{"compound": "GaSb", "method": "PBEsol", "remark": "without LO-TO splitting", "highest optical phonon frequency at Γ [1/cm]": 220, "expt.": "highest zone-centre phonon 225.6 cm⁻¹ (zinc blende, Raman scattering)"}
{"compound": "Ta3Nb3S4", "space_group": "Amm2", "method": "r²SCAN+D3(BJ)", "formation enthalpy [eV per atom]": -0.85}
{"compound": "YTeI", "space_group": "Pmmn", "method": "DD-r²SCANH", "calculated direct gap E_g,dir [eV]": 2.691}
{"compound": "BaCd5", "space_group": "P6/mmm", "method": "HSE06", "lowest ω_opt(Γ) (< 0 if imaginary) [1/cm]": 44.15}
{"compound": "Fe6CoNi2Si3", "space_group": "Imm2", "method": "r²SCAN", "density of electronic states g(E) within roughly 0.4 eV on either side of the Fermi level [states/eV per atom]": 0.369, "spin polarization near the Fermi level [%]": -3.63, "maximum phonon frequency at Γ (simulation cell) [1/cm]": 349.9, "highest spin moment of any atom [Bohr magnetons]": 2.950, "enthalpy of mixing ΔH_mix from the F-43m end members Fe2CoSi and Fe2NiSi [meV per atom]": -14.22}
{"compound": "Ga4AlP4Sb", "space_group": "Imm2", "method": "GFN1-xTB (tight binding)", "remark": "without LO-TO splitting", "highest optical phonon frequency at Γ [1/cm]": 417}
{"compound": "TaAl3", "space_group": "Pm-3m", "method": "vdW-DF3-opt1", "mean atomic volume [Å³ per atom]": 15.9, "expt.": "TaAl3 (I4/mmm): volume 15.75 Å³/atom (293 K, diffraction)"}
{"compound": "MnP-type NiSi", "space_group": "Pnma", "system": "-3% [001] uniaxial strain, lateral dimensions fixed", "method": "PBEsol", "ρ(300 K) [uOhm cm]": 8.2, "expt.": "unstrained NiSi (Pnma): resistivity 20.2 μΩ cm (293 K)"}
{"compound": "Cs4Pt2S2TeSe", "space_group": "Cm", "system": "at 2 GPa", "method": "HSE06", "calculated direct gap E_g,dir [eV]": 2.346}
{"compound": "NbTi3C4", "space_group": "Cmmm", "method": "r²SCAN", "a [Å]": 6.176, "unit-cell parameter b [Å]": 8.734, "unit-cell parameter c [Å]": 3.093, "ρ [g cm⁻³]": 5.664, "average nearest-neighbor distance ⟨d_NN⟩ [Å]": 2.176}
{"compound": "NbPt2", "space_group": "Immm", "system": "applied [100]–[001] shear of +4.5%", "method": "r²SCAN+D3(BJ)+SOC", "density of electronic states g(E) within roughly 0.2 eV on either side of the Fermi level [states/eV per atom]": 0.520, "average electron speed at the Fermi level [10⁵ m/s]": 6.204, "ΔE vs. the undeformed cell [meV per atom]": 8.390, "shear stress [GPa]": 3.743}
{"compound": "Ba2ZnF6", "space_group": "P-3m1", "system": "+1.5% [0001] uniaxial strain, lateral dimensions fixed", "method": "r²SCAN", "lowest ω_opt(Γ) (< 0 if imaginary) [1/cm]": -34.34, "average high-frequency dielectric constant": 2.558, "static refractive index n(0) averaged over directions": 1.599, "Δn (n_e − n_o)": -0.003}
{"compound": "YPd2Zn", "space_group": "Fm-3m", "method": "r²SCAN-L", "mean atomic volume [Å³ per atom]": 18.0}
{"compound": "GaAl3AsSb3", "space_group": "P3m1", "system": "uniaxial strain ∥ [0001]: +1.2%", "method": "r²SCAN", "strain averaged over the two transverse directions [%]": -0.219}
{"compound": "In4HfO8", "space_group": "C2/m", "method": "LDA", "m_e* [m_e]": 0.26}
{"compound": "HfTaNbCu", "space_group": "F-43m", "method": "SevenNet-l3i5 (machine-learned potential)", "formation enthalpy [eV per atom]": 0.14}
{"compound": "full-Heusler TiFe2Sn", "system": "applied [001]–[110] shear of +1.8%", "method": "LDA", "lowest ω_opt(Γ) (< 0 if imaginary) [1/cm]": 236.2}
{"compound": "InAlTe3", "space_group": "C2/m", "method": "rVV10", "mean atomic volume [Å³ per atom]": 34.2}
{"compound": "RhNi3Al4", "space_group": "Im-3m", "method": "HSE06", "incompressibility [GPa]": 179}
{"compound": "Ge2BiSbSe5", "space_group": "Cm", "method": "PET-MAD-S 1.6 (machine-learned potential)", "mean atomic volume [Å³ per atom]": 27.5}
{"compound": "Au4PdIn", "space_group": "C2/m", "method": "LDA", "calculated energy band gap [eV]": 0.00}
{"compound": "Mg3Y2Hf", "space_group": "P4/mmm", "method": "rSCAN", "density of electronic states g(E) within roughly 0.2 eV on either side of the Fermi level [states/eV per atom]": 0.918}
{"compound": "YGeBi", "space_group": "Cmcm", "method": "r²SCAN", "density of electronic states g(E) within roughly 0.2 eV on either side of the Fermi level [states/eV per atom]": 0.323}
{"compound": "Ti2PdFeZn2In2", "space_group": "P-4m2", "method": "r²SCAN", "remark": "doubtful", "formation enthalpy [eV per atom]": -0.24}